Calculated properties

ScNi2 (Fd-3m, no. 227), at a pressure of 10 GPa; PBEsol (remark: without LO-TO splitting); highest Γ-point phonon frequency: 383 cm^-1
C7H3F2N (P21/m, no. 11); PET-OMat-S+D3(BJ) (machine-learned potential); V/N: 11.8 Å^3/atom [observed: volume 11.80 Å³/atom (172 K, diffraction)]